{"formula": "rock-salt SnAs", "xc": "PBE+rVV10L", "bulk elastic modulus [GPa]": 69}
{"formula": "wurtzite ZnS", "xc": "GGA-PBEsol", "bulk elastic modulus [GPa]": 79, "observed": "bulk modulus = 76 GPa (single crystal)"}
{"formula": "Mo1 N3 Ta2", "sg": "P-6", "xc": "GGA-PBEsol", "bulk elastic modulus [GPa]": 319}
{"formula": "Ga2 Li1 Pt1", "sg": "Fm-3m", "xc": "PET-OMAD-S (machine-learned potential)", "bulk elastic modulus [GPa]": 111}
{"formula": "graphite (C)", "sg": "P63/mmc", "case": "+2.4% biaxial strain in the (0001) plane", "xc": "rev-vdW-DF2", "bulk elastic modulus [GPa]": 128, "observed": "unstrained C (graphite, P63/mmc): bulk modulus = 33.7 GPa (298 K, isothermal)"}
{"formula": "Mg1 Se2 Zn1", "sg": "P3m1", "xc": "GGA-PBEsol", "bulk elastic modulus [GPa]": 55}
{"formula": "Hf1 N1 W1", "sg": "P3m1", "xc": "r²SCAN", "bulk elastic modulus [GPa]": 262}
{"formula": "Mo2 Pt1 W1", "sg": "P4/mmm", "xc": "GGA-PBEsol", "bulk elastic modulus [GPa]": 299}
{"formula": "Al1 In1 P2", "sg": "P-4m2", "case": "+1.6% uniaxial strain along [110]", "xc": "GGA-PBEsol", "bulk elastic modulus [GPa]": 75}
{"formula": "Cu3SbTe4", "sg": "P-43m", "xc": "LDA", "bulk elastic modulus [GPa]": 59}
{"formula": "Hf1 N4 Zr3", "sg": "P-6m2", "xc": "r²SCAN", "bulk elastic modulus [GPa]": 263}
{"formula": "C2 Mo1 Nb1 Ti1", "sg": "R3m", "xc": "PET-OMat-S (machine-learned potential)", "bulk elastic modulus [GPa]": 225}